[SevenNet-l3i5 (machine-learned potential)] arsenopyrite-type FeAsSe: formation energy = -0.36 eV/atom
[r²SCAN] La₃Y₃PSb₅ (#1): density ρ = 5.851 g/cm³, average distance from each atom to its closest neighbor = 3.055 Å, length of lattice vector a = 7.717 Å, cell parameter along the b axis = 7.717 Å, cell parameter along the c axis = 7.718 Å, mean separation ⟨d⟩ between lanthanum and its 6 closest neighbors = 3.196 Å
[PET-OMAD-S (machine-learned potential)] HfZr₂N (#71): formation energy = -1.01 eV/atom
[PBEsol] MnFe₄Co₂ (#160), Zn(Co) (site 1 of 2), 25% Zn substitution (remark: doubtful): DOS near EF (about ±0.4 eV) = 1.375 states/eV per atom, electron spin polarization in an energy window around EF = -5.47 %, net μ_spin per cell = 4.862 μ_B, largest local magnetic moment (spin contribution) = 1.546 μ_B
[r²SCAN+D3(BJ)] ordered InTe₀.₅Se₀.₅ (#164), two-dimensional structure, 1L (remark: doubtful): conduction band minimum below the vacuum level = 4.03 eV
[EAM (force field)] Fe₃Pt₄Ni₂ (#12): volume = 12.4 Å³/atom
[r²SCAN] Mg₃MnO₄ (#139), (1 0 0) face, 4.3 Å thick film (remark: not the ground state): net magnetic moment μ = 0.62 μB per atom
[r²SCAN] Ti₂Rh₃, thin film exposing the (001) face, ~8 Å thick, outermost Rh replaced by Co (remark: doubtful): work function Φ = 4.46 eV
[r²SCAN] Ti5RhSb2 (I4/mcm), (101) surface, 11.5 Å film: DOS near EF (about ±0.2 eV) = 1.109 states/eV per atom
[HSE06] orthorhombic MgSiN₂, Ca(Mg), on 1 of 8 sublattice sites: length of lattice vector a = 5.282 Å, cell parameter along the b axis = 6.539 Å, cell parameter along the c axis = 5.012 Å, doped-site bond distance d_avg, averaged over the 4 nearest neighbours = 2.283 Å, change in cell volume per atom = 2.349 %
[MACE-MPA-0 (machine-learned potential)] Tl₂HgGeTe₄ (#121): volume = 33.8 Å³/atom; vs experiment: volume 30.85 Å³/atom (175 K, diffraction)
[LDA] Ta₂Si (#62) (remark: doubtful: it includes the strain energy of another functional's geometry): formation energy = -0.55 eV/atom; vs experiment: Ta2Si (I4/mcm): formation enthalpy -127 kJ/mol (298 K)